Compound; Symmetry; System; Theory; Remark; Result; experimental value
MnPTe3; -; 2D sheet; LDA; -; formation energy from the elements 0.10 eV/atom; -
TaN; P-6m2; lattice parameters set to VN values; LAK; -; density of states N(E) averaged over approximately E_F ± 0.2 eV 0.046 states/eV per atom; -
AlBN2; R3m; +1% (0001) biaxial strain; PBEsol; doubtful; m_h* (harmonic average over directions) 0.675 m_e; -
rutile HfO2; P42/mnm; -; HSE06@PBE; -; theoretical smallest direct gap 5.847 eV; HfO2 (monoclinic, P21/c): smallest direct gap = 5.61 eV (powder, 300 K, diffuse reflectance)
In3AsSb2; P3m1; -; PBEsol; -; atomic volume 32.5 Å³ per atom; -
ordered W0.75Mo0.25S2; P-6m2; -; PBE+D3(BJ); -; atomic volume 17.4 Å³ per atom; -
Ag2PdO2; Immm; shear strain of +1.5% between the [010] and [001] directions; AM05; -; theoretical bandgap 0.00 eV; -
ordered GeS0.25Se0.75; Pm; -2.4% (001) biaxial strain; LDA; -; theoretical bandgap 0.21 eV; GeS0.25Se0.75 (alloy, Pnma): band gap = 1.27 eV (nanostructure, diffuse reflectance)
LaY5O9; Cm; -0.8% biaxial strain in the (001) plane; LDA; -; theoretical smallest direct gap 3.845 eV; -
SnSi2CGe2; Imm2; -; PBEsol; -; density of states N(E) averaged over approximately E_F ± 0.2 eV 0.238 states/eV per atom; -
ScYAl2O6; P-3m1; external pressure of 2.5 GPa; PBEsol; -; electron effective mass m* 0.41 m_e; -
GeSi8C3; Cm; +1% uniaxial strain along [001]; PBE; -; "lattice parameter along the a axis 9.705 Å; unit cell dimension b 3.393 Å; unit cell dimension c 12.12 Å; density ρ 2.810 g cm⁻³; mean nearest-neighbour (NN) spacing 1.961 Å; min. C–1NN distance 1.613 Å"; -
Mo6LiS8; R-3; -; PBE; doubtful; density of states N(E) averaged over approximately E_F ± 0.4 eV 0.541 states/eV per atom; -
BaH2; Fm-3m; -; PBEsol; -; min. optical phonon freq. at Γ (imag. as negative) 547.7 cm-1; -
NaLiVO2; Cm; -0.75% uniaxial strain along [010]; PBE; -; magnetic moment 0.00 μB per atom; -
Li2CoMn3O8; R3m; -0.5% (0001) biaxial strain; BLYP+U; -; theoretical bandgap 1.09 eV; -